When YPd6Sb in No. 123 (+1.2% axial strain in the [001] direction) is calculated with r²SCAN, the density of states N(E) averaged over approximately E_F ± 0.2 eV is 0.422 states/eV per atom, the E_strained − E_unstrained is 0.897 meV/atom and the longitudinal stress in uniaxial tension (+) or compression (−) is 1.421 GPa.
We ran PET-OMat-S (machine-learned potential) on Ag4TeO4S in P213 and found that its atomic volume is 17.5 Å^3/atom.
We ran PET-OMat-S (machine-learned potential) on Ag3Ba2SrAsSb2 in No. 38 and found that its minimum optical phonon frequency ω_min at the Γ point (imaginary modes negative) is -43.20 1/cm.
When GaTaO4 in Cmmm is calculated with PET-OMat-S (machine-learned potential), the K_0 is 180 GPa.
When CaAg2GeS4 in No. 121 (-1.5% axial strain in the [001] direction) is calculated with r²SCAN, the E_strained − E_unstrained is 0.921 meV/atom and the longitudinal stress in uniaxial tension (+) or compression (−) is -0.844 GPa.
We ran r²SCAN on CrZn3 in I4/mmm (spins alternating (110) planes) and found that its magnetization M is 0.00 μB per atom.
When ZnAl2GeO6 in R3 is calculated with TASK, the calculated minimum direct band gap is 5.269 eV.
We ran MACE-MPA-0+D3(BJ) (machine-learned potential) on ordered CdSi0.5Ge0.5O3 in No. 148 (R-3 ordering, 100% unlike pairs) and found that its K_0 is 163 GPa.
We ran PET-OMAD-S (machine-learned potential) on La3GeS2 in C2/m (C2/m order) and found that its polycrystalline shear modulus in the Voigt-Reuss-Hill approximation is 21.51 GPa, its E_Hill is 58.75 GPa, its maximum zone-centre vibrational frequency of the computational cell is 234.9 1/cm, its total energy with respect to the Immm-ordered phase is 7.074 meV/atom, its ν_H is 0.365 and its polycrystalline longitudinal elastic wave velocity v_l is 4.192 km s⁻¹.
We ran G0W0+BSE on beta-acetonitrile (MeCN) (pressurized to 4 GPa) and found that its electron–hole binding energy of the lowest direct excitonic state is 2.738 eV, its spectral position of the lowest-energy bright exciton is 7.716 eV and its refractive index at 589 nm including excitonic effects is 1.638.
We ran MS0 on ZrNi2Cu in No. 139 and found that its heat of formation is -0.32 eV atom⁻¹.
We ran M11 on GeBr4 in I-42m (at 6 GPa) and found that its calculated minimum direct band gap is 8.230 eV.
When Sc2PdCu2 in No. 139 is calculated with PET-MAD-S 1.6 (machine-learned potential) (remark: without LO-TO splitting), the highest Γ-point phonon frequency is 251 1/cm.
We ran LDA on Na2PbF2I4 in I4/mmm (remark: doubtful: it includes the strain energy of another functional's geometry) and found that its heat of formation is -1.40 eV atom⁻¹.
We ran HSE06 on LaRu2Zn2C in No. 123 and found that its density of states N(E) averaged over approximately E_F ± 0.2 eV is 0.363 states/eV per atom, its polycrystalline shear modulus in the Voigt-Reuss-Hill approximation is 94.79 GPa, its E_Hill is 236.3 GPa, its elastic stiffness constant C11 is 350.5 GPa, its elastic stiffness constant C12 is 104.8 GPa and its elastic stiffness constant C13 is 74.47 GPa.
We ran r²SCAN on CaLaAuCu in No. 216 and found that its heat of formation is -0.49 eV atom⁻¹.
We ran PET-OMat-S (machine-learned potential) on VFeCoSi in P4222 and found that its elastic stiffness constant C44 is 117.2 GPa, its ν_H is 0.303, its polycrystalline longitudinal elastic wave velocity v_l is 6.863 km s⁻¹, its polycrystalline transverse sound velocity is 3.645 km s⁻¹ and its Debye temperature from elastic wave velocities is 539.8 K.
We ran HSE03 on FeCoPd6 in No. 123 (biaxially strained by -2.25% in the (001) plane, cell otherwise fixed) and found that its magnetization M is 0.98 μB per atom.
We ran SevenNet-0 (machine-learned potential) on K2In2O2TeS in Pmm2 and found that its atomic volume is 27.5 Å^3/atom.
We ran PBEsol on FePt6Ni in No. 123 (biaxially strained by +4.5% in the (001) plane, cell otherwise fixed) and found that its density of states N(E) averaged over approximately E_F ± 0.4 eV is 1.354 states/eV per atom, its spin polarisation in the vicinity of the Fermi level is -19.35 %, its largest atomic spin magnetic moment is 3.298 μB, its E_strained − E_unstrained is 87.58 meV/atom and its mean in-plane normal stress in the tension-positive convention is 19.58 GPa.
We ran PBEsol on NbCrF6 in No. 123 (remark: doubtful) and found that its atomic volume is 16.1 Å^3/atom. As measured, NbCrF6 (I4/mmm) has a volume of 16.22 Å³/atom (293 K, diffraction).
We ran PBEsol on Co4Cu3 in No. 166 and found that its magnetization M is 0.90 μB per atom.
When PdSi2 in No. 225 is calculated with HSE06 (remark: doubtful: it includes the strain energy of another functional's geometry), the relative energy E_rel (reference: C2/m structure) is -3.35 meV/atom.
We ran HSE06 on Cd3HgSe4 in R3m and found that its K_0 is 50 GPa.
We ran PBEsol on Ti3Te4 in C2/m (at 4.5 GPa) and found that its density of states N(E) averaged over approximately E_F ± 0.2 eV is 0.707 states/eV per atom.
When Sr3PtIn3Sn2 in No. 189 is calculated with HSE06 (remark: doubtful: it includes the strain energy of another functional's geometry), the heat of formation is -0.67 eV atom⁻¹.
We ran AK13 on β-lead(II) oxide in No. 57 (-1% axial strain in the [010] direction) and found that its median of the optical transition energies is 6.036 eV.
We ran OFR2 on V6RhPd in No. 200 and found that its heat of formation is -0.25 eV atom⁻¹.
When BaFe4O7 in No. 176 is calculated with PBEsol+DMFT (remark: not the ground state), the maximum long-time d-shell magnetic moment in the paramagnetic phase is 4.720 μB and the maximum instantaneous local moment of a d shell is 4.745 μB.
When PbCdSn2Te4 in No. 10 is calculated with PBEsol, the heat of formation is -0.29 eV atom⁻¹.
We ran PBEsol on Mg4Rh2PtAu in No. 166 ((0001) biaxial strain, ε = +0.5%) and found that its atomic volume is 15.3 Å^3/atom.
We ran PBEsol+U+SOC on K2MnGeF6 in No. 148 and found that its largest atomic spin magnetic moment is 4.693 μB and its maximum absolute local orbital moment is 0.002 μB.